Q: What does PBEsol give for Zn2GeSiN4 (P21) (+3% biaxial strain in the (001) plane)?
A: The cell volume per atom is 11 Å3/atom.

Task: estimate the PET-OMat-S (machine-learned potential) result for LiNaPd6 (C2/m, No. 12) (+2% biaxial strain in the (001) plane).
Answer: cell volume per atom 16 Å3/atom

Q: What does PBE give for Ge5Se2SnTe4 (Cm, No. 8) (-1% uniaxial strain along [001])?
A: The cell volume per atom is 27 Å3/atom.

Q: What does r2SCAN give for Ba2ZrTiO6 (P4/mmm) (-1.6% uniaxial strain along [110])?
A: The cell volume per atom is 14 Å3/atom.

Task: estimate the GFN1-xTB (tight binding) result for Co4RuSi10 (C2/m, No. 12) (at 8 GPa).
Answer: cell volume per atom 14 Å3/atom

Q: What does LDA give for Cl2Cu (Fm-3m, No. 225)?
A: The cell volume per atom is 18 Å3/atom.
Measurements on Cl2Cu (C2/m) find a volume of 21.92 Å³/atom (diffraction).

Q: What does PBE+D3(BJ) give for Mo2S3Se5W2 (P3m1, No. 156)?
A: The cell volume per atom is 19 Å3/atom.

Q: What does PBEsol give for Ge2Sb2Te5 (Cm) (+2% biaxial strain in the (001) plane)?
A: The cell volume per atom is 31 Å3/atom.